- terbium rhodium oxide (TbRhO3) (#62): DFT-HSE06 electronic contribution to the dielectric constant 6.20, refractive index (RI) 2.49, birefringence 0.100, below-gap reflectance 0.182, electronic polarizability αe 8.68 Å³ per formula unit
- Sr6YMn(BO3)6 (#2): r2SCAN+U and HSE06 electronic contribution to the dielectric constant 3.08, phonon contribution to the static permittivity 7.42, refractive index (RI) 1.75, birefringence 0.063, below-gap reflectance 0.075, electronic polarizability αe 38.5 Å³ per formula unit
- PrTeCl (#129): DFT-HSE06 electronic contribution to the dielectric constant 7.68, refractive index (RI) 2.77, birefringence 0.275, below-gap reflectance 0.221, electronic polarizability αe 13.6 Å³ per formula unit
- arsenic trioxide (As2O3) (#4): DFT-HSE06 electronic contribution to the dielectric constant 3.56, refractive index (RI) 1.89, birefringence 0.178, below-gap reflectance 0.094, electronic polarizability αe 8.77 Å³ per formula unit [observed: As2O3 (claudetite, P21/c): size of the birefringence = 0.14 (greatest minus least index); As2O3 (phase not stated): refractive index = 1.755 (at 589 nm, 3-coordinate polymorph)]
- NaSn2(PO4)3 (#148): DFT-HSE06 electronic contribution to the dielectric constant 2.59, refractive index (RI) 1.61, birefringence 0.005, below-gap reflectance 0.055, electronic polarizability αe 19.7 Å³ per formula unit
- KLiN2H4S2O6 (#4): DFT-r2SCAN electronic contribution to the dielectric constant 2.25, phonon contribution to the static permittivity 2.54, refractive index (RI) 1.50, birefringence 0.007, below-gap reflectance 0.040, electronic polarizability αe 13.1 Å³ per formula unit
- strontium titanium iridium oxide (Sr4Ti3IrO12) (#83): DFT-HSE06 electronic contribution to the dielectric constant 5.82, refractive index (RI) 2.41, birefringence 0.123, below-gap reflectance 0.171, electronic polarizability αe 35.3 Å³ per formula unit
- lisitsynite (KSi2BO6): DFT-r2SCAN electronic contribution to the dielectric constant 2.45, phonon contribution to the static permittivity 3.20, refractive index (RI) 1.57, birefringence 0.001, below-gap reflectance 0.049, electronic polarizability αe 9.53 Å³ per formula unit [observed: refractive index = 1.564 (at 589 nm, greatest principal value, immersion)]
- zirconium trichloride (ZrCl3) (#12): r2SCAN and r2SCAN+rVV10 electronic contribution to the dielectric constant 4.30, phonon contribution to the static permittivity 2.02, refractive index (RI) 2.07, birefringence 0.589, below-gap reflectance 0.122, electronic polarizability αe 12.7 Å³ per formula unit
- scandium gallium oxide (ScGaO3) (#194): DFT-r2SCAN electronic contribution to the dielectric constant 4.12, phonon contribution to the static permittivity 18.8, refractive index (RI) 2.03, birefringence 0.049, below-gap reflectance 0.116, electronic polarizability αe 6.69 Å³ per formula unit
- CuIn2PS2 (#119): DFT-HSE06 electronic contribution to the dielectric constant 7.62, refractive index (RI) 2.76, birefringence 0.014, below-gap reflectance 0.219, electronic polarizability αe 22.4 Å³ per formula unit
- magnesium tantalum vanadium oxide (Mg2Ta2VO8) (#15): DFT-HSE06 electronic contribution to the dielectric constant 4.06, refractive index (RI) 2.01, birefringence 0.066, below-gap reflectance 0.113, electronic polarizability αe 17.6 Å³ per formula unit